Calculated properties

beta-PbO$_{2}$ [#136] (biaxial ε$_{∥}$ = +1.5%, (110) plane) was studied in DFT (r2SCAN), where its lattice parameter a equals 5.008 Å, its unit-cell parameter c equals 3.456 Å, its crystallographic density D$_{x}$ equals 9.168 g/cm³, its mean nearest-neighbour distance equals 2.178 Å, its d$_{min}$(O–first shell) equals 2.160 Å and its distance from O to its farthest first-shell neighbor equals 2.210 Å. When unstrained PbO2 (plattnerite, P42/mnm) is measured, the density is 9.375 g/cm³ (given as specific gravity). When unstrained PbO2 (rutile, P42/mnm) is measured, a = 4.93, c = 3.37 Å.

Within hybrid DFT (HSE06), rhombohedral Sc$_{2}$ZnO$_{4}$ [#160] is found to have a lattice parameter a of 3.379 Å, a unit-cell parameter c of 26.17 Å, a crystallographic density D$_{x}$ of 4.222 g/cm³ and a mean nearest-neighbour distance of 2.021 Å.

Within DFT (PBEsol), orthorhombic AuSnSb$_{2}$ [#65] (under 1 GPa pressure) is found to have a lattice parameter a of 5.859 Å, a b of 8.201 Å, a unit-cell parameter c of 4.142 Å, a crystallographic density D$_{x}$ of 9.332 g/cm³, a mean nearest-neighbour distance of 2.802 Å and a d$_{min}$(Au–first shell) of 2.759 Å.

Within hybrid DFT (HSE06), monoclinic CdZn$_{3}$Se$_{3}$Te [#8] (under uniaxial strain of -3% in the [001] direction) is found to have a lattice parameter a of 15.55 Å, a b of 4.214 Å, a unit-cell parameter c of 7.032 Å, a crystallographic density D$_{x}$ of 5.440 g/cm³, a mean nearest-neighbour distance of 2.522 Å and a d$_{min}$(Te–first shell) of 2.588 Å.

orthorhombic Ca$_{2}$PtAu [#38] was studied in DFT (r2SCAN), where its lattice parameter a equals 4.438 Å, its b equals 3.978 Å, its unit-cell parameter c equals 10.82 Å, its crystallographic density D$_{x}$ equals 8.207 g/cm³ and its mean nearest-neighbour distance equals 2.919 Å.

orthorhombic ZrIrCu [#63] (under 10 GPa pressure) was studied in DFT (r2SCAN), where its lattice parameter a equals 4.129 Å, its b equals 9.018 Å, its unit-cell parameter c equals 5.023 Å, its crystallographic density D$_{x}$ equals 12.32 g/cm³, its mean nearest-neighbour distance equals 2.590 Å and its d$_{min}$(Zr–first shell) equals 2.683 Å.

Within DFT (r2SCAN), rhombohedral Pb$_{2}$SeTe [#166] (biaxial ε$_{∥}$ = +3%, (0001) plane) is found to have a lattice parameter a of 4.629 Å, a unit-cell parameter c of 42.62 Å, a crystallographic density D$_{x}$ of 7.822 g/cm³, a mean nearest-neighbour distance of 3.192 Å, a d$_{min}$(Te–first shell) of 3.272 Å and a distance from Te to its farthest first-shell neighbor of 3.277 Å.

rhombohedral MgHgZn$_{3}$S$_{5}$ [#160] was studied in DFT (r2SCAN), where its lattice parameter a equals 3.909 Å, its unit-cell parameter c equals 48.44 Å, its crystallographic density D$_{x}$ equals 4.518 g/cm³ and its mean nearest-neighbour distance equals 2.365 Å.

Within DFT (r2SCAN), rhombohedral Mo$_{2}$Ru$_{4}$AgAl [#166] is found to have a lattice parameter a of 4.336 Å, a unit-cell parameter c of 21.31 Å, a crystallographic density D$_{x}$ of 10.50 g/cm³, a mean nearest-neighbour distance of 2.586 Å, a d$_{min}$(Mo–first shell) of 2.599 Å and a distance from Mo to its farthest first-shell neighbor of 3.095 Å.

triclinic Ca$_{4}$AsP$_{11}$ [#1] (biaxial ε$_{∥}$ = +1%, (100) plane) was studied in DFT (r2SCAN), where its lattice parameter a equals 5.877 Å, its b equals 7.890 Å, its unit-cell parameter c equals 8.429 Å, its crystallographic density D$_{x}$ equals 2.626 g/cm³, its mean nearest-neighbour distance equals 2.383 Å and its d$_{min}$(Ca–first shell) equals 2.904 Å.

rhombohedral SnGe$_{3}$ [#160] (biaxial ε$_{∥}$ = +1%, (0001) plane) was studied in DFT (r2SCAN), where its lattice parameter a equals 4.222 Å, its unit-cell parameter c equals 20.42 Å, its crystallographic density D$_{x}$ equals 5.317 g/cm³, its mean nearest-neighbour distance equals 2.520 Å, its d$_{min}$(Ge–first shell) equals 2.459 Å and its distance from Ge to its farthest first-shell neighbor equals 2.657 Å.

Within DFT (r2SCAN), trigonal InAl$_{2}$PAs$_{2}$ [#156] (under uniaxial strain of -1% in the [0001] direction) is found to have a lattice parameter a of 4.069 Å, a unit-cell parameter c of 9.886 Å, a crystallographic density D$_{x}$ of 4.095 g/cm³, a mean nearest-neighbour distance of 2.435 Å, a d$_{min}$(In–first shell) of 2.561 Å and a distance from In to its farthest first-shell neighbor of 2.619 Å.

Within DFT (r2SCAN), tetragonal ScInN$_{2}$ [#141] (biaxial ε$_{∥}$ = -0.75%, (001) plane) is found to have a lattice parameter a of 4.570 Å, a unit-cell parameter c of 9.196 Å, a crystallographic density D$_{x}$ of 6.495 g/cm³, a mean nearest-neighbour distance of 2.253 Å, a d$_{min}$(Sc–first shell) of 2.242 Å and a distance from Sc to its farthest first-shell neighbor of 2.286 Å.

K2AgIrCl6 [P-3m1] (-0.5% uniaxial strain along [1-100]) was studied in hybrid DFT (HSE06), where its lattice parameter a equals 6.955 Å, its unit-cell parameter c equals 6.881 Å, its crystallographic density D$_{x}$ equals 3.392 g/cm³, its mean nearest-neighbour distance equals 2.574 Å, its d$_{min}$(Cl–first shell) equals 2.354 Å and its distance from Cl to its farthest first-shell neighbor equals 2.354 Å.

Within hybrid DFT (HSE06), chalcopyrite CdGeP$_{2}$ [#122] (under uniaxial strain of -0.5% in the [001] direction) is found to have a lattice parameter a of 5.772 Å, a unit-cell parameter c of 10.79 Å, a crystallographic density D$_{x}$ of 4.566 g/cm³, a mean nearest-neighbour distance of 2.393 Å, a d$_{min}$(Cd–first shell) of 2.567 Å and a distance from Cd to its farthest first-shell neighbor of 2.567 Å. Experiment gives unstrained CdGeP2 (I-42d) a = 5.741, c = 10.775 Å. Experiment gives unstrained CdGeP2 (chalcopyrite, I-42d) a density of 4.48 g/cm³.

Within DFT (r2SCAN), trigonal LiScTe$_{2}$ [#164] is found to have a lattice parameter a of 4.148 Å, a unit-cell parameter c of 6.985 Å, a crystallographic density D$_{x}$ of 4.899 g/cm³ and a mean nearest-neighbour distance of 2.951 Å.